Computed values

ReMoO6 (P6/mmm) was studied in PBEsol, where its volume per atom equals 14.8 A^3/atom.
Within PBEsol, Pd3Zn (R-3m) is found to have a volume per atom of 14.1 A^3/atom.
In experiments on PtPb4 (P4/nbm), the volume is 26.55 Å³/atom (diffraction). PtPb4 (Ccce, #68) was studied in PBE, where its volume per atom equals 29.1 A^3/atom.
Within LDA, InGa2As2Sb (Imm2) (+2% biaxial strain in the (001) plane) is found to have a volume per atom of 26.2 A^3/atom.